formula & space group & case & method & remark & result & observed \\
\hline
HfTiAg4Al2 & P-6m2 & - & BEEF-vdW & - & density of states within about 0.2 eV of the Fermi level 0.543 states/eV per atom & - \\
L12 TaRh3 & Pm-3m & - & r²SCAN+SOC & - & volume 14 Å³/atom & volume 14.38 Å³/atom (diffraction) \\
MgZnS2 & I41/amd & on the lattice of MgCdS2 & r2SCAN & - & calculated band gap 1.3 eV & - \\
BaPb3Te4 & Cmmm & - & r2SCAN & - & formation energy -0.9 eV/atom & - \\
CaVO2 & R-3m & - & HSE06 & not the ground state & formation energy -2.7 eV/atom & - \\
CuCd2GaSe4 & I-4 & - & SevenNet-l3i5 (machine-learned potential) & - & volume 26 Å³/atom & - \\
VP2 (vanadium diphosphide) & C2/m & - & PBEsol+DMFT & - & largest lasting moment of a d shell in the paramagnet 0.051 μB; largest instantaneous moment of a d shell 1.788 μB; mass enhancement of the quasiparticles 1.151 & - \\
SnSiSSe3 & P3m1 & - & r²SCAN+D3(BJ) & - & mean electron effective mass 0.36 m_e & - \\
LuAsO4 (lutetium arsenate) & P4/nbm & - & PBEsol & - & lowest optical phonon at the zone centre (negative if imaginary) 108.7 cm⁻¹ & - \\
N2IBrCl2 & P-1 & - & r²SCAN+D3(BJ) & - & energy of mixing from NBrCl and NICl in the P-1 structure 0.892 meV/atom & - \\
MgZnCd2Te4 & Cm & - & r2SCAN & - & shortest distance from Cd to its first shell of neighbours 2.818 Å; longest distance from Cd to its first shell of neighbours 2.854 Å & - \\
Y2S3 (yttrium sulfide) & Fddd & same cell size and shape as Sc2S3 & r2SCAN & - & mean distance to the nearest neighbour 2.601 Å; mean distance from the Y site to its 6 nearest neighbours 2.630 Å & - \\
CdGe2As2 & R-3m & - & LDA & - & volume 20 Å³/atom & - \\
FeZn5 & R32 & - & SevenNet-l3i5 (machine-learned potential) & not the ground state & shear modulus (Hill average) 26.24 GPa; Young's modulus (Hill average) 72.25 GPa; elastic constant C11 129.4 GPa; elastic constant C12 84.89 GPa; elastic constant C13 76.66 GPa; elastic constant C33 144.6 GPa & - \\
antiperovskite Mn3InN & - & - & PET-OMat-S (machine-learned potential) & - & lowest optical phonon at the zone centre (negative if imaginary) 160.8 cm⁻¹ & - \\
BeO (beryllium oxide) & P4_2/mnm & (110)-plane biaxial strain: +3% & HSE06+BSE & - & binding energy of the lowest direct exciton 0.641 eV; energy of the lowest bright exciton 7.938 eV; refractive index at 589 nm with excitons 1.749 & unstrained BeO (phase not stated): refractive index 1.73 (single crystal, median index); unstrained BeO (wurtzite, P63mc): exciton binding energy 175 meV \\
Rh5Cd & P4/mmm & uniaxially strained by -1.2% along [110] & PBEsol & without LO-TO splitting & highest zone-center phonon frequency 241 cm-1 & - \\
Zn2As2O7 (zinc pyroarsenate) & C2/m & - & PBEsol & doubtful & calculated smallest direct gap 2.452 eV & - \\
CoPdP & P4/nmm & - & r²SCAN+rVV10 & - & density of states within about 0.2 eV of the Fermi level 0.246 states/eV per atom & - \\
AgNCO & R-3 & at 4 GPa & PBEsol & - & volume 15 Å³/atom & AgNCO (R-3) at ambient pressure: volume 16.27 Å³/atom (diffraction) \\
NbCrN & P4/nmm & - & HSE06 & - & volume 11 Å³/atom & volume 11.36 Å³/atom (diffraction) \\
Mg2TiGeSe6 & R3 & - & PBEsol & - & volume 22 Å³/atom & - \\
L12 NbZn3 & - & - & r2SCAN & - & density of states within about 0.2 eV of the Fermi level 0.330 states/eV per atom; mean Fermi velocity 5.724 10⁵ m/s; Drude plasma energy (mean over directions) 4.617 eV; resistivity times mean free path, ρλ (mean over directions) 14.91 10⁻¹⁶ Ω m² & - \\
YVO4 (yttrium orthovanadate) & I4_1/amd & - & WC & doubtful: it includes the strain energy of another functional's geometry & formation energy -3.3 eV/atom & - \\